Q: What does SOGGA give for Ge1 Na2 O3 in No. 36?
A: The ΔHf is -1.81 eV atom⁻¹.

Q: What does PET-OMat-S (machine-learned potential) give for Pb3 S1 Se1 Sn3 Te4 in No. 6 (1:1 superlattice)?
A: The Hill shear modulus is 15.41 GPa, the aggregate Young's modulus Y (VRH) is 39.76 GPa, the highest zone-center phonon frequency of the computed cell is 166.9 cm-1, the Poisson's ratio νH in the Hill approximation is 0.290, the polycrystalline P-wave velocity is 2.763 km s⁻¹ and the isotropic aggregate VS is 1.503 km s⁻¹.

Q: What does r²SCAN give for Ge2 Hf1 Ti2 Zr1 in No. 99 (1:1 superlattice)?
A: The ΔHf is -0.78 eV atom⁻¹.

Task: estimate the HSE12s result for a sheet of CaTlSCl (remark: doubtful).
Answer: valence band maximum below the vacuum level 7.64 eV

Task: estimate the rSCAN result for Ir1 Pb2 in No. 225.
Answer: cell volume per atom 24.2 Å³ per atom

Q: What does HSE06+D3 give for Br1 Cl1 I2 Ti1 in No. 65 (2:2 superlattice)?
A: The D_calc is 4.191 g/cm3, the mean distance to the closest neighbouring atom is 2.506 angstrom, the a-axis length is 8.537 angstrom, the b is 9.891 angstrom, the lattice parameter c is 15.65 angstrom and the avg. NN distance (Br) is 2.393 angstrom.

Task: estimate the PBEsol result for Br1 Cl1 I1 La1 in No. 2 (2:2 superlattice).
Answer: hole eff. mass (directional harmonic avg.) 1.010 m_e, Hill shear modulus 15.87 GPa, aggregate Young's modulus Y (VRH) 40.45 GPa, Poisson's ratio νH in the Hill approximation 0.274, polycrystalline P-wave velocity 3.151 km s⁻¹ and isotropic aggregate VS 1.757 km s⁻¹

Q: What does r²SCAN give for Co3 Fe3 Pt2 in No. 11 (2:2 superlattice) (remark: doubtful: it includes the strain energy of another functional's geometry)?
A: The ΔHf is -0.08 eV atom⁻¹.

Q: What does HSE06 give for Pb2 Pt1 Yb1 in No. 123 (remark: doubtful: it includes the strain energy of another functional's geometry)?
A: The ΔHf is -0.37 eV atom⁻¹.

Q: What does GW (G₀W₀@PBEsol) give for Ge2 S1 Se3 Sn2 in No. 6 (2:2 superlattice)?
A: The computed band gap is 0.76 eV.

Q: What does MACE-MPA-0 (machine-learned potential) give for CoPtNi in P-6m2?
A: The Hill shear modulus is 84.54 GPa, the aggregate Young's modulus Y (VRH) is 224.2 GPa, the C11 is 347.5 GPa, the C12 is 161.0 GPa, the C13 is 122.0 GPa and the C33 is 432.7 GPa.

Task: estimate the PBEsol result for Fe3N in P6322.
Answer: magnetization M 1.46 μB per atom
Experiment gives Fe3N (P6322) a saturation moment per atom of 1.5 μB (ε).

Task: estimate the B3LYP result for H1 K1 O3 S1 in No. 2.
Answer: computed band gap 6.78 eV

Task: estimate the LDA result for Co1 Cu3 Mg4 in No. 123.
Answer: magnetization M 0.09 μB per atom

Task: estimate the HSE06 result for VPdIr4 in C2/m.
Answer: ΔHf -0.16 eV atom⁻¹

Task: estimate the PET-MAD-S 1.6 (machine-learned potential) result for BaHgGe in P63/mmc.
Answer: ΔHf -0.62 eV atom⁻¹

Task: estimate the TM result for Hf1 Si1 Ta1 in No. 46.
Answer: density of states within about 0.4 eV of the Fermi energy 0.514 states/eV per atom

Q: What does PET-MAD-S 1.6+D3(BJ) (machine-learned potential) give for F2 Ir2 Se1 Te1 in No. 156 (1:1 superlattice)?
A: The K0 is 56 GPa.

Q: What does PBEsol give for Co1 Ni3 S2 Se2 in No. 111 (2:2 superlattice)?
A: The density of states within about 0.4 eV of the Fermi energy is 0.835 states/eV per atom, the spin polarisation in the vicinity of the Fermi level is 8.45 %, the maximum spin magnetic moment on a single atom is 0.970 μ_B, the E_MAE (easy axis > 0) is -0.014 meV/atom, the volumetric magnetocrystalline anisotropy Kmc (positive for easy axis, negative for easy plane) is -0.138 MJ/m³ and the orbital magnetic moment μL of the most magnetic species is 0.020 μ_B.

Task: estimate the r²SCAN result for Ge1 Pt1 Si1 in No. 129 (1:1 superlattice).
Answer: density of states within about 0.4 eV of the Fermi energy 0.321 states/eV per atom

Task: estimate the HSE06 result for Bi2 In1 Sn2 Tl1 in No. 6 (2:2 superlattice).
Answer: computed band gap 0.00 eV

Q: What does PET-OMat-S (machine-learned potential) give for MnWO4 in P2/c (remark: not the ground state)?
A: The cell volume per atom is 12.2 Å³ per atom.
In experiments on it, the volume is 11.53 Å³/atom (diffraction).

Q: What does PBEsol+SOC give for As2 Sc1 Sm1 in No. 166?
A: The density of states within about 0.4 eV of the Fermi energy is 1.950 states/eV per atom, the maximum spin magnetic moment on a single atom is 5.207 μ_B and the largest orbital moment magnitude on any atom is 2.196 μ_B.

Q: What does vdW-DF2 give for Co1 Fe3 Pd1 Pt1 in No. 10 (1:1 superlattice)?
A: The computed band gap is 0.00 eV.